DFT results

When BaHfAsPO8 (Cm) (+2.4% biaxial strain in the (100) plane, other dimensions held) is calculated with PET-OMat-S (machine-learned potential), the E(ε) − E(0) is 9.272 meV per atom and the average in-plane stress (tensile positive) is 3.657 GPa.
When HfOI₂ (No. 160) (at 0.5 GPa) is calculated with vdW-DF-cx, the theoretical E_g (direct) is 1.066 eV.
When AgNiCuAl (No. 47) is calculated with optPBE-vdW, the average volume per atom is 13.7 Å^3/atom.
When Y₂Pt₃Pd₃ (No. 47) (on the lattice of Sc2Pt3Pd3) is calculated with DFT-r2SCAN, the mean density of states in a window of roughly ±0.2 eV centred on E_F is 0.616 states/eV per atom.
When alpha-NiMoO₄ (No. 12) is calculated with DFT-HSE06, the smallest first-neighbour distance of nickel is 1.999 Å and the longest Ni–X distance (X = first-shell neighbor) is 2.111 Å.
When SmCo₃B₂ (No. 191) (-2.4% uniaxial strain along [0001]) is calculated with PET-OMat-S (machine-learned potential), the average volume per atom is 11.1 Å^3/atom. Experiment gives unstrained SmCo3B2 (P6/mmm) a volume of 11.29 Å³/atom (diffraction).
We ran DFT-PBEsol on MnFe (No. 65) (remark: doubtful) and found that its net magnetization is 0.00 μ_B/atom.
We ran DFT-PBEsol on TaNb2Ni2Al7 (Cm) and found that its ΔH_f is -0.28 eV/atom.